ZrTa₂C₂ (Immm) / PBEsol / density of states within about 0.2 eV of the Fermi energy 0.317 states/eV per atom / unscreened plasma energy averaged over polarisation directions 4.357 eV / (ρλ)_avg over directions 15.55 10⁻¹⁶ Ω m²
Fe₄ZrSi₃ (P4/mmm) / SevenNet-0 (machine-learned potential) / bulk modulus 265 GPa
TaNO (C2/m), uniaxially strained by -1.5% along [001] / r²SCAN / cell parameter a 13.08 Å / b lattice parameter 3.866 Å / c lattice constant 6.621 Å / ρ_calc 8.734 g cm⁻³ / mean nearest-neighbour (NN) spacing 1.940 Å / minimum first-shell distance around Ta 1.899 Å [lab value: TaNO (C2/m): a = 12.931, b = 3.874, c = 6.698 Å (powder X-ray diffraction, on the paper's own axes)]
ordered BaHf₀.₅Zr₀.₅O₃ (Fm-3m), -3% (001) biaxial strain / r²SCAN (remark: without LO-TO splitting) / highest Γ-point phonon frequency 893 cm-1